DFT results

| Formula | Space group | System | Method | Remark | Result | experiment |
|---|---|---|---|---|---|---|
| GaP | P6_3mc, hexagonal | fixed InP cell | BLYP | without LO-TO splitting | top zone-centre optical mode 251 1/cm | unstrained GaP (zinc blende, F-43m): highest zone-centre phonon 367 cm⁻¹ (Raman spectroscopy) |
| ordered Sc0.8In0.2N | R-3m, rhombohedral | +1.6% biaxial strain in (0001), no Poisson relaxation | PBE | - | average in-plane stress (σxx + σyy)/2 (tensile > 0) 7.306 GPa | - |